Calculated properties

ReCl6 (R-3, No. 148); r2SCAN+rVV10; bulk modulus 18 GPa
KBrCl (C2/m); r2SCAN+rVV10; formation energy -1.52 eV per atom
CsKUS3 (C2/c, No. 15); r2SCAN+rVV10; site moments (U) 1.82 μB
CaRuGe2 (P21/m, No. 11); r2SCAN; plasma frequency 3.65 eV; rms Fermi velocity 4.95 ×10⁵ m/s; resistivity times mean free path 19.4 ×10⁻¹⁶ Ω m²; lowest plasma frequency 2.80 eV; highest plasma frequency 4.19 eV; resistivity times mean free path along best axis 14.7 ×10⁻¹⁶ Ω m²
Mn3Fe2 (P4132); r2SCAN; plasma frequency 2.14 eV; rms Fermi velocity 1.63 ×10⁵ m/s; resistivity times mean free path 20.1 ×10⁻¹⁶ Ω m²; spin polarisation of current 36 %
Mg9Si5 (R-3c, No. 167); r2SCAN; nearest neighbours (Mg–Si) 2.69 Å
CaAg2SnS4 (I222, No. 23); r2SCAN; hole mass (along c) 0.28 m_e; hole mass (along a) 0.49 m_e; hole mass (along b) 1.4 m_e
C9H10NO9Tb (P-1, No. 2); r2SCAN+rVV10; mean Bader charge (N) -1.33 e; mean Bader charge (H) 0.35 e; mean Bader charge (Tb) 2.32 e; mean Bader charge (C) 0.78 e; mean Bader charge (O) -1.27 e
Ba2In2Ge (C2/m, No. 12); r2SCAN; shear modulus 19.6 GPa; Young's modulus 48.7 GPa; Poisson ratio 0.24; density 5.42 g/cm³; hydrostatic bulk modulus 31.1 GPa; universal anisotropy index 0.61
BaCaNi3Ge2 (Pmma); r2SCAN (remark: metallic, and in good metals electrons carry most of the heat); bulk over shear modulus 1.83; longitudinal sound speed 4.34 km/s; transverse sound speed 2.44 km/s; mean sound speed 2.72 km/s; Debye temperature 298 K; minimum lattice thermal conductivity 0.70 W/(m K)
TaNSe (R-3m, No. 166); r2SCAN+rVV10; field gradient Vzz (Ta) -4.91 ×10²¹ V/m²; field gradient's asymmetry (Ta) 0.00; quadrupole coupling size (Ta) 377 MHz; highest NQR line (Ta) 80.7 MHz; field gradient Vzz (N) -1.01 ×10²¹ V/m²; field gradient's asymmetry (N) 0.00
CaNiGeSi (Cmcm); r2SCAN; formation energy -0.63 eV per atom
KMoSbO5 (P21/c); r2SCAN shifted to the HSE06 gap; onset of direct absorption at 1 per μm 4.49 eV; calculated onset above band gap 0.03 eV; onset of direct absorption at 10 per μm 4.54 eV; direct absorption at 589 nm 0.00 per μm; efficiency of an ideal solar cell 0.5 μm thick by direct absorption 0.0 %
MnIr5 (Cm, No. 8); r2SCAN; states at the Fermi level 0.95 per eV per atom
NbMnRu2 (P4/mmm, No. 123); r2SCAN; plasma frequency 3.41 eV; rms Fermi velocity 4.41 ×10⁵ m/s; resistivity times mean free path 20.7 ×10⁻¹⁶ Ω m²; lowest plasma frequency 3.37 eV; highest plasma frequency 3.43 eV; resistivity times mean free path along best axis 19.3 ×10⁻¹⁶ Ω m²
C7H7NO5S (P-1, No. 2); r2SCAN+rVV10; electrons per atom (filled shells, C 2p) 2.9; band centre from the valence band top (filled shells, C 2p) -4.31 eV; electrons per atom (filled shells, H 1s) 0.7; band centre from the valence band top (filled shells, H 1s) -5.14 eV; electrons per atom (filled shells, O 2p) 4.6; band centre from the valence band top (filled shells, O 2p) -3.19 eV
Y4Ir7Si6 (Im-3m); r2SCAN; permittivity at 633 nm (ε1) 20; permittivity at 633 nm (ε2) 11
Mg2ScO2(PO4) (C2/c); r2SCAN; energy above hull 81 meV/atom; cohesive energy 5.82 eV/atom; density 3.20 g/cm³
C22H14N4O4 (P-1); r2SCAN+rVV10; bulk modulus 15 GPa
hexagonal Am2O3; r2SCAN; volume 14.8 Å³ per atom; vs measured: Am2O3 (Ia-3): volume = 16.77 Å³/atom (diffraction)
La12Ni6Au (Im-3, No. 204); r2SCAN; quadrupole coupling size (Ni) 26.0 MHz; highest NQR line (Ni) 13.5 MHz; field gradient Vzz (Au) 0.00 ×10²¹ V/m²
Mg3PdPt2Ga3 (P-62m, No. 189); r2SCAN; states at Fermi level with spin-orbit coupling 0.31 per eV per atom
CoNiPd4 (C2/m, No. 12); r2SCAN; states at the Fermi level 0.62 per eV per atom
Nb6GaC4 (Cmcm, No. 63); r2SCAN; interband ε2 (3 eV) 17; interband ε2 (5 eV) 11
CdSnSbAs (Cc, No. 9), 119Sn nuclear gamma resonance (NGR) spectrum; r2SCAN+rVV10; isomer shift against CaSnO3 or SnO2 (Sn) 1.90 mm/s; quadrupole splitting (Sn) 0.09 mm/s; field gradient Vzz (Sn) -0.98 ×10²¹ V/m²; field gradient's asymmetry (Sn) 0.84
Cs2MoBr2F4 (I4/mmm, No. 139); r2SCAN+U+rVV10; distance to the next valence band of its spin 0.00 eV
LuBiCd2O6 (R-3, No. 148); r2SCAN; hole mass (in the ab plane) 2.6 m_e; hole mass (along c) 7.3 m_e
CaCuGeO4·H2O (P21/c, No. 14); HSE06; calculated least direct gap 4.17 eV
SrSeO4 (Cmcm, No. 63); r2SCAN; electron density of states mass 0.58 m_e; effective density of conduction states at 300 K 1.1e+19 per cm³; distance to the next conduction band 0.99 eV; hole mass 4.5 m_e; hole density of states mass 6.8 m_e; effective density of valence states at 300 K 4.4e+20 per cm³
Tl4HgF4 (I4/m, No. 87); r2SCAN+rVV10; energy above hull 51 meV/atom; cohesive energy 3.15 eV/atom; density 9.17 g/cm³; formation energy with spin-orbit coupling -1.544 eV/atom
CaPt2Ge2 (C2/m, No. 12); r2SCAN; mean Bader basin volume (Ca) 13.6 Å³; mean Bader basin volume (Pt) 23.4 Å³; mean Bader basin volume (Ge) 17.6 Å³
Mo4GaGeC2 (P-6m2); r2SCAN; states at the Fermi level 0.51 per eV per atom